First-principles data

Crystal, Space group, System, Theory, Remark, Result, experiment
GaAl2P3, Cmc21, "Cmc21 site ordering, fraction of unlike pairs = 44%", MACE-MPA-0 (machine-learned potential), -, total energy with respect to the Cm-ordered phase 0.474 meV per atom, -
Pb3MgSnS5, I4mm, -, HSEsol, -, theoretical band-gap energy 0.71 eV, -
low-temperature 4H-strontium manganese trioxide, -, +3% isotropic strain within the (001) plane, PBEsol, not the ground state, cell volume per atom 12.1 Å³ per atom, unstrained SrMnO3 (P63/mmc): volume = 11.64 Å³/atom (diffraction)
PdCuSnBi, P3m1, -, MACE-MPA-0 (machine-learned potential), -, softest optical mode frequency at q = 0 (negative if unstable) 81.83 1/cm, -